Simulation summary

Formula & Symmetry & Case & expt. & Functional & Remark & Result \\
\hline
Pt2CuZn & Fm-3m & - & - & PET-MAD-S 1.6 (machine-learned potential) & - & volume per atom 13.8 Å³/atom \\
In2Al2N3Sb & Pm & +1.5% (100) biaxial strain & - & r²SCAN & - & density of states within about 0.2 eV of the Fermi energy 0.110 states/eV per atom; E_strained − E_unstrained 4.700 meV per atom; average in-plane stress (tensile positive) 3.057 GPa \\
TiW & Pmm2 & - & - & HISS & doubtful: the average over energy may be far from the value at the Fermi level itself, and can even change the other way & density of states within about 0.2 eV of the Fermi energy 0.402 states/eV per atom \\
fluorite CaF2 & - & uniaxial strain ∥ [110]: +2%, transverse dimensions constant & unstrained CaF2 (fluorite, Fm-3m): smallest direct gap 11.7 eV (single crystal, Γ15-Γ1 interband transition, above exciton peak, reflection spectra) & HSE06 & - & calculated E_g^dir 9.541 eV \\
Al2BN2P & Imm2 & - & - & PBEsol & - & calculated band gap 0.66 eV \\
AlB2N2P & I-4m2 & - & - & r²SCAN & - & electron effective mass 0.35 m₀ \\
Cd2SePo & I-42d & - & - & PET-MAD-S 1.6 (machine-learned potential) & - & volume per atom 33.2 Å³/atom \\
LaAlGe & I4_1md & - & volume 23.23 Å³/atom (diffraction) & BEEF-vdW & - & volume per atom 23.8 Å³/atom \\
Ta2CO & P4/mmm & in the Zr2CO lattice & - & r²SCAN & - & lowest zone-center optical phonon frequency (negative if imaginary) -235.8 cm^-1 \\
Ba2Ga2Al2Se3S5 & P1 & - & - & LDA & doubtful: it includes the strain energy of another functional's geometry & mixing enthalpy with respect to P4/nbm BaGaAlS4 and P4/nbm BaGaAlSe4 5.217 meV per atom \\
InAl4PSb4 & I-4 & - & - & PBEsol & doubtful & electron effective mass 0.31 m₀ \\
Sr3Sc2Cu2O5Se2 & I4/mmm & - & - & PBEsol & - & bulk modulus B 96 GPa \\
RuIn2 & Fddd & at 3 GPa & - & LDA & - & calculated band gap 0.00 eV \\
Hf2GeN4 & P-3m1 & - & - & GW (G₀W₀@r²SCAN) & - & calculated E_g^dir 1.405 eV \\
Pb4SSe2Te & P4/mmm & - & - & PBEsol & - & second-order elastic constant C44 15.47 GPa; Poisson's ratio (Hill) 0.270; longitudinal sound speed in the polycrystalline material 3.301 km/s; transverse sound velocity v_t of the polycrystalline aggregate 1.853 km/s; elastic Debye temperature θ_D 199.8 K \\
Ba2H3Br & P-3m1 & on the lattice of Ba2H3I & - & HISS & - & calculated E_g^dir 3.690 eV \\
Cd2SiTe4 & I-42m & - & - & PBEsol & doubtful & electron effective mass 0.16 m₀ \\
TiGaSb & P4/nmm & - & - & r²SCAN+SOC & - & density of states within about 0.2 eV of the Fermi energy 0.803 states/eV per atom \\
BaZnGa3 & I-4m2 & - & - & r²SCAN & - & electrical resistivity at 300 K 25.2 uOhm cm \\
Li2Mg2AlGaO6 & C2 & - & - & PBEsol & - & bulk modulus B 151 GPa \\
Pt3Rh & Pm-3m & at 2 GPa & - & HSE06 & - & volume per atom 14.6 Å³/atom \\
ordered Sn0.25Si0.125Ge0.625 & Cm & +2% (001) biaxial strain & - & HSE06 & - & volume per atom 25.9 Å³/atom \\
Hg2SnGeP4 & I-4 & - & - & HSE06 & - & formation energy per atom -0.01 eV/atom \\
Pb3SnS4 & R-3m & -1.2% biaxial strain in the (0001) plane & - & HSE06 & - & calculated E_g^dir 0.458 eV; E_strained − E_unstrained 2.069 meV per atom; average in-plane stress (tensile positive) -1.070 GPa \\